Computed values

crystal & symmetry & system & theory & result & observed \\
\hline
HfNiGe2 & Pmn21 & +3% biaxial strain in the (100) plane, other dimensions held & WC & D(E) averaged from about 0.2 eV below to about 0.2 eV above E$_F$ 0.465 states/eV per atom & - \\
N$_6$Sr$_3$W$_2$ & I4/mmm & - & DFT-PBEsol & D(E) averaged from about 0.4 eV below to about 0.4 eV above E$_F$ 0.118 states/eV per atom & - \\
alpha-BaCu$_2$Se$_2$ & - & (001) plane strained biaxially by +2.4%, remaining dimensions unchanged & GW (G₀W₀@HSE06) & calculated band gap 1.5 eV & unstrained BaCu2Se2 (Pnma): band gap = 1.63 eV (diffuse reflectance) \\
KNbO3 & Pm-3m & at 12 GPa & hybrid DFT (HSE06) & V/N 12 Å3/atom & KNbO3 (P4mm) at ambient pressure: volume = 12.98 Å³/atom (diffraction) \\